IrMn$_2$Te$_6$ (P-31m, #162) by HSE06 => computed VBM–CBM gap 0.0 eV
ordered Cs$_{0.25}$Li$_{0.75}$SrCl$_3$ (Im-3, #204) by r2SCAN+rVV10 => computed VBM–CBM gap 5.8 eV
BaEuSn (Pnma) by HSE06 => computed VBM–CBM gap 0.3 eV
Ga$_4$In$_5$Cs$_3$ (I-4m2, #119) by HSE06 => computed VBM–CBM gap 0.5 eV
Th$_3$CeCa$_4$As$_8$ (R-3m, #166) by r2SCAN+rVV10 => computed VBM–CBM gap 0.7 eV
RaLaAlO4 (P212121) by r2SCAN => computed VBM–CBM gap 4.9 eV
CsKLiBr3 (Cmcm) by HSE06 => computed VBM–CBM gap 5.6 eV
BiAu$_4$Pd$_3$ (I4/mmm, #139) by r2SCAN => computed VBM–CBM gap 0.0 eV
KTlMgF4 (I4mm) by HSE06 => computed VBM–CBM gap 5.1 eV
C$_{18}$H$_{20}$Ag$_2$N$_8$ (P-1, #2) by r2SCAN+rVV10 => computed VBM–CBM gap 2.8 eV
HgO (mercury oxide) (I4/mmm, #139) by HSE06 => computed VBM–CBM gap 0.0 eV [expt.: HgO (Pnma): band gap 2.2 eV (at an unstated temperature)]
TiK3OF5 (Cm) by HSE06 => computed VBM–CBM gap 6.3 eV